First-principles data

CaCl₆RbSb in No. 149 / HISS+SOC / cell volume per atom: 34.4 A^3/atom
Ga2PAs in C2/m / PET-OMAD-S (machine-learned potential) / average κ_L at room temperature: 17.44 W m⁻¹ K⁻¹ / isotropic average of the lattice thermal conductivity tensor at room temperature in the absence of isotopic disorder: 17.66 W m⁻¹ K⁻¹; vs lab value: GaP0.5As0.5 (alloy, F-43m): thermal conductivity = 0.14 W/(cm K), or 14 W/(m K) (polycrystal, 273 K, Te-, Se- or Si-doped, n = 2-4e18 cm-3)
Br₆Ca₂KNa in No. 146 / DFT (r2SCAN) / formation enthalpy: -2.25 eV per atom
Mo₂NbSi₆ in No. 21, biaxially strained by +1% in the (001) plane / hybrid DFT (HSE06) / cell volume per atom: 13.8 A^3/atom
B₆MgTi₂ in No. 191 / DFT (LDA) / density of electronic states g(E) within roughly 0.2 eV on either side of the Fermi level: 0.197 states/eV per atom
CNTaV in No. 164 / hybrid DFT (HSE06) / calculated band-gap energy: 0.00 eV
zinc blende MgSe / DFT (r2SCAN) / cell volume per atom: 26.2 A^3/atom
RbScTe2 in R-3m / DFT (r2SCAN) / electron effective mass: 0.66 m₀
trirutile O₆Ta₂Zn, +1.5% uniaxial strain parallel to [001] / DFT (r2SCAN) / low-frequency dielectric constant: 41.8; vs lab value: unstrained O6Ta2Zn (Pbcn): static permittivity = 37.6 (ceramic, microwave frequency)
BiMg₂P₃Si₂ in No. 5 / MS1 / cell volume per atom: 23.3 A^3/atom
TaNi2In in Fm-3m / r2SCAN+rVV10 / cell volume per atom: 14.2 A^3/atom
tetradymite-type Bi₂SeTe₂ in No. 166 / r2SCAN+D3(BJ) / calculated band-gap energy: 0.54 eV; vs lab value: band gap = 0.3 eV (kawazulite, rhombohedral tetradymite-type, single crystal, 295 K, infrared reflectance with Kramers-Kronig analysis)
Z-phase TaCrN in P4/nmm / LDA (VWN) / density of electronic states g(E) within roughly 0.2 eV on either side of the Fermi level: 0.349 states/eV per atom
AlN in No. 136 / DFT (PBEsol) / cell volume per atom: 10.9 A^3/atom; vs lab value: AlN (P63mc): volume = 10.43 Å³/atom (diffraction)
Hf₂N₂Se in No. 71 / DFT (PBEsol) / transverse wave speed c_T in a polycrystalline solid: 2.649 km s⁻¹ / Debye temperature (elastic): 342.0 K
HfZr3P2 in I4mm / r2SCAN+SOC / formation enthalpy: -1.07 eV per atom